[r2SCAN] Hf₃NbCN₂ (Imm2): formation energy = -1.33 eV per atom
[r2SCAN] Nb₂MoO₈ (Cmm2), at the lattice parameters of V₂MoO₈: hole mass (harmonic mean over directions) = 2.213 m_e, median energy of the optical transitions = 6.600 eV
[PBEsol] MnNi10 (C2/m), +3.6% uniaxial strain along [010]: density of states within about 0.4 eV of the Fermi level = 1.445 states/eV per atom, spin polarisation near the Fermi level = -41.04 %, largest spin moment on one atom = 3.066 μB, energy relative to the unstrained cell = 7.366 meV/atom, uniaxial stress, positive in tension = 6.433 GPa
[HISS] MnCoPd2Ni2 (P2/m), +1.5% uniaxial strain along [010], other dimensions held (remark: doubtful: it relaxed to a cell whose proportions differ from the given one's by over 8%): density of states within about 0.2 eV of the Fermi level = 0.222 states/eV per atom, spin polarisation near the Fermi level = -10.52 %, largest spin moment on one atom = 4.304 μB, energy relative to the unstrained cell = -38.12 meV/atom, uniaxial stress, positive in tension = 5.353 GPa
[SevenNet-0 (machine-learned potential)] ScV₂O₆ (C2/m): volume = 14.3 Å³ per atom
[r2SCAN+D3(BJ)] VMo₃S₇Se (P3m1): magnetic moment = 0.08 μB per atom
[evGW0@r2SCAN] Na₂CdSnCl₆ (R3): theoretical smallest direct gap = 5.192 eV
[r2SCAN] Cu2CdSiS4 (Pmn21), +0.75% biaxial strain in the (010) plane: volume = 19.3 Å³ per atom; vs experimental value: unstrained Cu2CdSiS4 (Pmn21): volume 19.24 Å³/atom (diffraction)
[r2SCAN+rVV10] Ca2In (Cmc21): theoretical band gap = 0.00 eV
[MS2] Mn₂CoGa (P4/mmm): magnetic moment = 2.01 μB per atom; vs experimental value: Mn2CoGa (F-43m): saturation moment per atom 0.5125 μB (polycrystal, 5 K, SQUID VSM magnetisation)
[PET-OMat-S (machine-learned potential)] Ti3Co2Si3 (Cmcm): bulk modulus = 166 GPa
[EAM (force field)] Fe4Co2PdNi (Amm2) (remark: doubtful: it relaxed to a cell whose proportions differ from the given one's by over 8%): lowest optical phonon at the zone centre (negative if imaginary) = 81.74 cm⁻¹
[LDA] MnGeSe₄ (C2/m), ferromagnetic order (remark: doubtful: it includes the strain energy of another functional's geometry): formation energy = -0.23 eV per atom
[rVV10] NbIr₃ (P6₃/mmc): density of states within about 0.2 eV of the Fermi level = 0.421 states/eV per atom
[r2SCAN] Y₃Tl (Pm3̄m), biaxial ε_∥ = -1.5%, (111) plane: density of states within about 0.2 eV of the Fermi level = 1.450 states/eV per atom, mean Fermi velocity = 2.301 10⁵ m/s, energy relative to the unstrained cell = 3.937 meV/atom, mean in-plane stress, positive in tension = -1.536 GPa
[HSE06] YSc₃In₂N₆ (Amm2), biaxial ε_∥ = -1.2%, (001) plane: theoretical smallest direct gap = 2.023 eV
[vdW-DF-C09] In₇P₄As₃ (R3m): formation energy = -0.17 eV per atom
[MS2] MoRuCoSi₃ (Pmm2): density of states within about 0.2 eV of the Fermi level = 0.456 states/eV per atom
[HSE06] PdCoO₂ delafossite, -2% strain applied along the [0001] axis: density of states within about 0.2 eV of the Fermi level = 0.074 states/eV per atom, energy relative to the unstrained cell = 7.564 meV/atom, uniaxial stress, positive in tension = -11.96 GPa
[HSE06+D3(BJ)] Nb2CSTe (P3m1) (remark: doubtful: it includes the strain energy of another functional's geometry): formation energy = -0.89 eV per atom
[PET-OMat-S (machine-learned potential)] Co₇Pd₂ (P3̄1m): elastic constant C44 = 76.91 GPa, Poisson's ratio (Hill average) = 0.276, longitudinal speed of sound in a polycrystal = 5.359 km/s, transverse speed of sound in a polycrystal = 2.982 km/s, elastic Debye temperature = 432.1 K
[HSE06] CaZn2O3 (Immm): density = 5.233 g/cm³, mean distance to the nearest neighbour = 2.064 Å, lattice constant a = 3.168 Å, lattice constant b = 4.253 Å, lattice constant c = 10.30 Å, mean distance from the Ca site to its 8 nearest neighbours = 2.575 Å
[HSEsol] MnHg₃Se₄ (P4̄3m), biaxial ε_∥ = -0.5%, (111) plane: magnetic moment = 0.62 μB per atom
[MS2] HfTaGe (I4/mmm): density of states within about 0.2 eV of the Fermi level = 0.449 states/eV per atom
[PBEsol] CaV₂O₆ (P4/mmm): formation energy = -2.53 eV per atom; vs experimental value: CaV2O6 (C2/m): formation enthalpy -2330 kJ/mol (298 K)
[r2SCAN] La2NiCuSi4 (Amm2): density of states within about 0.2 eV of the Fermi level = 0.266 states/eV per atom
[HSE06] GeP₄S₇ (P3̄m1): theoretical smallest direct gap = 0.526 eV, hole mass (harmonic mean over directions) = 0.442 m_e
[MVS] Cr₈Ir (I4/mmm): density of states within about 0.2 eV of the Fermi level = 0.977 states/eV per atom
[PBEsol] CuPdAu2In (P3m1): density of states within about 0.4 eV of the Fermi level = 0.367 states/eV per atom
[PET-OMat-S (machine-learned potential)] Pt₅CuP (P4/mmm): elastic constant C44 = 57.73 GPa, Poisson's ratio (Hill average) = 0.365, longitudinal speed of sound in a polycrystal = 4.211 km/s, transverse speed of sound in a polycrystal = 1.940 km/s, elastic Debye temperature = 263.1 K
[MACE-MPA-0 (machine-learned potential)] Ta₅VAu₂ (P4̄m2): shear modulus (Hill average) = 70.70 GPa, Young's modulus (Hill average) = 189.5 GPa, elastic constant C11 = 324.1 GPa, elastic constant C12 = 126.5 GPa, elastic constant C13 = 134.3 GPa, elastic constant C33 = 345.1 GPa
[WC] In₂AlAs₂Sb (P3̄m1): density of states within about 0.2 eV of the Fermi level = 0.473 states/eV per atom